Computed values

SnGe2C [R3m]; PET-OMAD-S (machine-learned potential); B0 89 GPa
trigonal Hg3Cd3S2Se4 [P3m1, no. 156]; DFT-PBEsol; B0 54 GPa
monoclinic Sn2MoHfS8 [C2/m, no. 12]; DFT-PBEsol; B0 36 GPa
LiHfPtIn [F-43m]; MACE-MPA-0 (machine-learned potential); B0 141 GPa
CaGaInS4 [P4/nbm]; SevenNet-0 (machine-learned potential); B0 35 GPa
rhombohedral Ga4InP4Sb [R3m, no. 160]; PET-OMAD-S (machine-learned potential); B0 67 GPa
WC-type NbN [P-6m2], at 7.5 GPa; DFT-PBEsol; B0 370 GPa [experimental value: NbN (hexagonal epsilon-NbN, P63/mmc) at ambient pressure: bulk modulus = 360 GPa (powder, synchrotron XRD in diamond-anvil cell)]
rhombohedral Ga3InCd2O8 [R-3m, no. 166]; PET-OMAD-S (machine-learned potential); B0 158 GPa
Zr2CSn [R-3m]; MACE-MPA-0 (machine-learned potential); B0 123 GPa
tetragonal CuYP2 [I-4m2, no. 119]; DFT-PBEsol; B0 110 GPa
B2CSe [I-42d]; MACE-MPA-0 (machine-learned potential); B0 202 GPa
orthorhombic HgAg2SiSe4 [Pmn21, no. 31]; DFT-PBEsol; B0 55 GPa
tetragonal AgMgAs [P4/nmm, no. 129]; DFT-HSE06; B0 73 GPa
trigonal In2BSb3 [P3m1, no. 156]; DFT-PBEsol; B0 50 GPa
tetragonal Li2RbSeCl [I4mm, no. 107]; vdW-DF2; B0 23 GPa
rhombohedral Cu2NiBa [R3m, no. 160]; DFT-HSE06; B0 53 GPa